Ti-Cu-Al compound Ti₂CuAl₂ (space group I4mm, #107), +2% biaxial strain in the (001) plane, other dimensions held by WC => calculated bandgap energy 0.00 eV
Ga₂Al₃BN₆ (space group R3, #146) by DFT-HSE06 => calculated bandgap energy 4.73 eV
C20H14P2O2 (space group P-1) by HISS => calculated bandgap energy 2.10 eV
C₄H₄Br₂HgN₂ (space group C2/c, #15) by HSE06+D3(BJ) => calculated bandgap energy 3.11 eV
ZnGa₂S₂TeSe (space group P1, #1), +1.6% uniaxial strain along [001] by WC => calculated bandgap energy 1.42 eV
ordered Mg₀.₅Zn₀.₅S₀.₈₇₅Se₀.₁₂₅ (space group P3m1, #156), -1.5% biaxial strain in the (10-10) plane by TASK => calculated bandgap energy 3.70 eV
ordered Mg₀.₂₅Zn₀.₇₅S₀.₅Se₀.₅ (space group Cmm2, #35) by SOGGA11-X => calculated bandgap energy 4.87 eV
SeO₂ (space group P2₁2₁2₁, #19), +1.2% shear strain between [100] and [001] by B1WC => calculated bandgap energy 4.71 eV
NbWMoTe6 (space group Cm) by DFT-HSE06 => calculated bandgap energy 0.00 eV
Cr-Fe compound Cr₅Fe₃ (space group Cmmm, #65) by PBEsol+DMFT => calculated bandgap energy 0.00 eV
Nb-W-Mo compound NbW₅Mo (space group Fmm2, #42) by HSE03 => calculated bandgap energy 0.00 eV
MoSe2 (space group P-6m2), at 1 GPa by HSE06+D3 => calculated bandgap energy 1.75 eV [measured: MoSe2 (P-6m2): optical gap = 1.63 eV (film, 1 layer, 8 K, photoluminescence)]